Calculated properties

ZrSnSSe$_3$ (space group No. 8), 2D form, 2 layers
functional: DFT-LDA
remark: doubtful
ionization energy: 6.14 eV

Ta2Nb2CN3 (space group P3m1), (11-20) surface, 4.5 Å film
functional: r²SCAN
remark: doubtful: it includes the strain energy of another functional's geometry
surface energy: 3.16 J/m2

Ti2VS4Se2 (space group P3m1), I substituting for Se (site 2 of 2), 1 in 8
functional: PBE+D3(BJ)
density of states within about 0.4 eV of the Fermi level: 0.410 states/eV per atom
spin polarisation near the Fermi level: 29.82 %
net spin moment of the cell: 4.316 μB
largest spin moment on one atom: 1.031 μB

α-lead monoxide, tin substitutional on lead ($\mathrm{Sn_{Pb}}$), 1 in 16
functional: rev-vdW-DF2
calculated widest gap near the Fermi level: 1.168 eV
calculated gap between filled and empty levels: 1.168 eV
expt.: undoped PbO (litharge (α, tetragonal), P4/nmm): band gap 1.9 eV

hexagonal cadmium selenide, neutral cadmium vacancy defect ($\mathrm{Vac_{Cd}}$), 36-atom cell, Cd-rich
functional: GGA-PBEsol
defect formation energy: 3.29 eV

CoAuIn$_2$Al$_2$ (space group No. 166), (11$\bar{2}$0) slab, 6.3 Å film
functional: r²SCAN
calculated band gap: 0.00 eV

Ta$_2$W$_2$Mo$_3$ (space group No. 12), (110) slab, 8.7 Å film
functional: GGA-PBEsol
work function: 4.55 eV

Al$_2$PAs (space group No. 156)
functional: GGA-PBE
volume: 22.2 Å³/atom

Pb$_2$STe (space group No. 12), (010) slab, 17.6 Å film
functional: GGA-PBEsol
surface energy: 0.32 J/m2

B1 lead(II) sulfide
functional: GGA-PBEsol
volume: 25.7 Å³/atom
expt.: volume 25.86 Å³/atom (120 K, diffraction)

Mg$_4$Ni$_3$ (space group No. 12)
functional: GGA-PBEsol
density of states within about 0.2 eV of the Fermi level: 0.626 states/eV per atom

Rb$_2$SbCl$_6$, slab cut parallel to the (111) plane, about 12 Å thick, with K for the outermost Rb
functional: WC
density of states within about 0.2 eV of the Fermi level: 0.372 states/eV per atom

Ta$_3$Ge$_5$Si (space group No. 5), (001) slab, 13.4 Å film
functional: PET-OMat-S (machine-learned potential)
surface energy: 1.41 J/m2

TiFeB$_2$ (space group No. 31), neutral boron vacancy defect ($\mathrm{Vac_{B}}$) (9-fold site), 32-atom cell
functional: GGA-PBE
remark: not the ground state
largest shift of a host atom: 0.062 Å

ZnSnSb2 (space group I-42d), (110) surface, 4.4 Å film
functional: MACE-MPA-0 (machine-learned potential)
surface energy: 0.36 J/m2

CuPN$_2$ (space group No. 122), (110) slab, 6.2 Å film
functional: DFT-LDA
surface energy: 1.95 J/m2

Ga$_3$P$_2$Sb (space group No. 156), tellurium substitutional on antimony ($\mathrm{Te_{Sb}}$) (site 2 of 2), 16.7% Te
functional: GGA-PBEsol
lattice constant a: 3.992 Å
lattice constant c: 19.88 Å
mean distance from the doped site to its 4 nearest neighbours: 2.657 Å
change in volume per atom: 0.595 %

orthorhombic zinc germanium nitride (space group No. 33), (100) slab, 5.4 Å film
functional: GGA-PBEsol
calculated smallest direct gap: 1.658 eV
expt.: bulk ZnGeN2 (beta-NaFeO2-type orthorhombic, Pna21): band gap 3.4 eV (powder, UV-vis diffuse reflectance)

HfSnS$_4$ (space group No. 156), phosphorus substitutional on sulfur ($\mathrm{P_{S}}$) (site 3 of 4), 1 in 16
functional: HSEsol
remark: doubtful: a missing or small moment may come from starting with too little spin, or none
net spin moment of the cell: 0.000 μB
largest spin moment on one atom: 0.000 μB

NbW$_3$S$_8$ (space group No. 8), 2D form, 2 layers
functional: r2SCAN+D3(BJ)
density of states within about 0.2 eV of the Fermi level: 0.291 states/eV per atom

HfZrMo$_2$Si$_2$ (space group No. 26)
functional: r²SCAN
lattice constant a: 3.506 Å
lattice constant b: 8.197 Å
lattice constant c: 6.955 Å

Hf$_3$S$_5$Se (space group No. 146), 2D form, 3 layers
functional: DFT-LDA
hole mass (harmonic mean over directions): 0.224 m_e

MgZn$_4$O$_5$ (space group No. 139), (110) slab, 4.3 Å film
functional: r²SCAN
mean distance to the nearest neighbour: 2.109 Å
distance between the film's outermost nuclei: 2.201 Å
shortest distance between two atoms: 2.083 Å

MgZnSiGeO$_6$ (space group No. 146)
functional: GGA-PBE
lattice constant a: 4.910 Å
lattice constant c: 13.90 Å

AuCd-type MoIr, (001) slab, 14.4 Å film
functional: r²SCAN
calculated band gap: 0.00 eV
expt.: bulk MoIr (Pmma): band gap 0 eV (a metal, no gap)

VWSi$_4$ (space group No. 65), (010) slab, 3.9 Å film
functional: GGA-PBEsol
density of states within about 0.2 eV of the Fermi level: 1.191 states/eV per atom

Ta$_2$RuCo (space group No. 123), (110) slab, 8.5 Å film
functional: GGA-PBEsol
work function: 4.51 eV

CdH$_2$ (space group No. 225), (111) slab, 14.6 Å film
functional: r²SCAN
remark: doubtful: the cells may differ in a second way, such as a distortion that only some of them made, so their differences needn't come from the stated change
work function: 4.00 eV

ScAlInN$_3$ (space group No. 9)
functional: MACE-MPA-0 (machine-learned potential)
energy of formation: -0.99 eV/atom

TaNiB$_2$ (space group No. 62)
functional: r²SCAN
calculated band gap: 0.00 eV

ZrMoS$_4$ (space group No. 59), 2D form, 2 layers
functional: PBE+D3(BJ)
calculated band gap: 0.00 eV

Ga$_2$SbAs (space group No. 25), neutral gallium vacancy defect ($\mathrm{Vac_{Ga}}$) (next to 1 As and 3 Sb), 24-atom cell, from the pure elements
functional: DFT-LDA
remark: doubtful
defect formation energy: 2.03 eV